compound, space group, system, functional, remark, result, experiment
rhombohedral ordered Hg0.5Zn0.5Se, R3m, -1% biaxial strain in the (0001) plane, PBEsol, -, cell parameter a 4.108 Å; c-axis length 20.70 Å; mass density 6.981 g/cm^3; average nearest-neighbor distance 2.489 Å; shortest center-to-vertex distance in the Zn coordination polyhedron 2.427 Å; longest Zn bond length in the first coordination shell 2.483 Å, -
trigonal ordered Mg0.5Zn0.5O, P3m1, +3.6% uniaxial strain along [0001], HSE06@PBE, -, calculated minimum direct energy gap 3.342 eV, "Mg0.5Zn0.5O (alloy, P63mc): band gap = 4.5 eV (film)"
ordered Hf0.5Zr0.5O2, -, "two-dimensional structure, +2% uniaxial strain in its plane, at right angles to a shortest lattice vector", PBE, -, calculated band gap E_g 4.4 eV, -
monoclinic NbVO5, Cm, at 12 GPa, PBE, -, volume 12 Å³ per atom, -
Cu2InGaO4, P-3m1, -, revPBE, doubtful, orientationally averaged effective hole mass (harmonic average) 3.123 m_0, -
rhombohedral InGaMgO4, R3m, -, PBEsol, -, cell parameter a 3.345 Å; c-axis length 25.30 Å; mass density 5.542 g/cm^3; average nearest-neighbor distance 1.988 Å; shortest center-to-vertex distance in the Ga coordination polyhedron 1.928 Å; longest Ga bond length in the first coordination shell 1.958 Å, -
GST-124, -, two-dimensional structure, HSE06, doubtful, electron affinity (EA) 4.2 eV, -
RuAg, Cmmm, at 6 GPa, AM05, -, density of states N(E) averaged over approximately E_F ± 0.2 eV 1.413 states/eV per atom; average band velocity magnitude at E_F 3.514 10⁵ m/s; maximum local spin moment 0.000 Bohr magnetons, -
MgZnSe2, R-3m, -, PET-OMat-S (machine-learned potential), -, volume 20 Å³ per atom, -
tetragonal Ba3Pb2O7, I4/mmm, -, PBEsol, -, calculated minimum direct energy gap 0.820 eV, -
FeCoPt2, P4/mmm, -, MACE-MPA-0 (machine-learned potential), -, enthalpy of formation -0.2 eV atom⁻¹, -
monoclinic lanthanum scandium oxide, C2/m, at 12 GPa, WC, -, calculated minimum direct energy gap 3.804 eV, LaScO3 (Pnma) at ambient pressure: band gap = 6.0 eV (onset of optical conductivity)
Sb2OSe2, -, two-dimensional structure, PBEsol, -, E_vac − E_F 4.7 eV, -
monoclinic WMo2Pt6, C2/m, -, PET-OMat-S (machine-learned potential), -, lowest zone-centre optic mode frequency (negative when imaginary) 72.24 cm-1, -
tetragonal ordered HfSn0.5Si0.5O4, I-4m2, -2% biaxial strain in the (100) plane, HSE06@PBE, -, calculated minimum direct energy gap 5.396 eV, -
tetragonal ordered Hg0.5Zn0.5S, P4/mmm, -, PBEsol, -, density of states N(E) averaged over approximately E_F ± 0.2 eV 0.271 states/eV per atom; average band velocity magnitude at E_F 6.714 10⁵ m/s, -